crystal, symmetry, system, method, remark, result, lab value
Cu₄La₂NiPt, Pc, "m/n superlattice, m = 2, n = 2", PBEsol, -, density of states within about 0.4 eV of the Fermi level 0.521 states/eV per atom, -
CrHfN₂, I4₁/amd, -, PBEsol, -, volume 10.2 Å³ per atom, -
hexagonal O₃Y₂, P3̄m1, -, HSE06, -, volume 13.4 Å³ per atom, O3Y2 (Ia-3): volume 14.81 Å³/atom (diffraction)
In₂NiPdPt₂Y₂, P3m1, "m/n superlattice, m = 2, n = 2", HSE06, doubtful: it includes the strain energy of another functional's geometry, formation energy -0.95 eV per atom, -
Co₂HfNi₂Pt, P4̄m2, "m/n superlattice, m = 2, n = 2", SevenNet-0 (machine-learned potential), -, formation energy -0.48 eV per atom, -
InGaP2, P3m1, 1 + 1 superlattice, PBEsol, -, shear modulus (Hill average) 39.45 GPa; Young's modulus (Hill average) 100.3 GPa; Poisson's ratio (Hill average) 0.271; Vickers hardness (empirical estimate) 5.958 GPa; longitudinal speed of sound in a polycrystal 5.279 km/s; transverse speed of sound in a polycrystal 2.957 km/s, -
AgF2, Immm, -, r²SCAN+D3(BJ), -, formation energy -1.24 eV per atom, AgF2 (Pbca): formation enthalpy -360 kJ/mol (298 K)
Mo3Cd, Pm-3n, -, PBEsol, -, formation energy 0.32 eV per atom, -
AlScTe₃, Imm2, "m/n superlattice, m = 1, n = 1", HSE06, -, density 3.810 g/cm³; mean distance to the nearest neighbour 2.658 Å; lattice constant a 7.774 Å; lattice constant b 8.210 Å; lattice constant c 12.42 Å; mean distance from Al to its 4 nearest neighbours 2.648 Å, -
AlNiPdPt, Pmmm, -, r2SCAN, -, formation energy -0.63 eV per atom, -
HfO₃Zn, R3c, -, mBJ, doubtful, hole mass (harmonic mean over directions) 4.059 m_e, -
ZrRu2SiGe, P4/mmm, 1 + 1 superlattice, r2SCAN, -, volume 16.0 Å³ per atom, -
AuCuIn₂Pt₄, P4/nmm, "m/n superlattice, m = 2, n = 2", SevenNet-l3i5 (machine-learned potential), -, bulk modulus 169 GPa, -
AuO₂Rh, R3̄m, -, r2SCAN, -, volume 12.7 Å³ per atom, -
PdPtSb₂Yb₂, P4̄m2, "m/n superlattice, m = 1, n = 1", r2SCAN, -, calculated band gap 0.00 eV, -
CoFe₂Mn, P4/mmm, "m/n superlattice, m = 1, n = 1", r2SCAN, -, density of states within about 0.4 eV of the Fermi level 0.583 states/eV per atom; spin polarisation near the Fermi level 37.77 %; largest spin moment on one atom 2.719 μB, -